Calculated properties

CoMn₂TiO₆ in R3 by r2SCAN -> elastic stiffness constant C44 63.39 GPa, maximum spin magnetic moment on a single atom 4.138 μ_B, isotropic Poisson ratio (VRH) 0.321, speed of sound (longitudinal, polycrystalline) 7.529 km/s, transverse elastic wave velocity in the polycrystal 3.868 km/s, Debye temperature (elastic) 597.3 K
IrMn₃Ag₂ in Pm, -1% (001) biaxial strain by PBEsol -> calculated bandgap 0.00 eV
C₃H₃BrN₂O₃ in P2₁/m by HSE06+D3 -> cell parameter a 6.838 Å, b lattice parameter 6.384 Å, lattice parameter c 7.030 Å, mass density 2.203 g/cm³, average nearest-neighbor distance 1.270 Å, cell angle beta (conventional cell) 106.7 °
Lu6As2Sb3Bi in C2/m, on the lattice of Y6As2Sb3Bi by PBEsol -> electronic density of states near the Fermi level (within about 0.4 eV) 0.161 states/eV per atom
Cu2ZnSnS4 in I-4, -2.4% uniaxial strain along [110] by PBEsol -> average volume per atom 19.3 Å³ per atom [experiment: unstrained Cu2ZnSnS4 (I-4): volume = 20.02 Å³/atom (293 K, diffraction)]
RaCrS2 in P4/nmm, spins alternating (110) planes by HSE03 -> calculated bandgap 1.46 eV
alpha-cristobalite germanium dioxide, under +2.4% shear between [100] and [001] by DD-PBE0 -> calculated bandgap 7.49 eV [experiment: unstrained GeO2 (rutile, P42/mnm): band gap = 4.68 eV (10 K, optical absorption)]
PbSn2HgSe4 in Imma, Imma order with 62% unlike pairs by PBEsol -> average volume per atom 26.0 Å³ per atom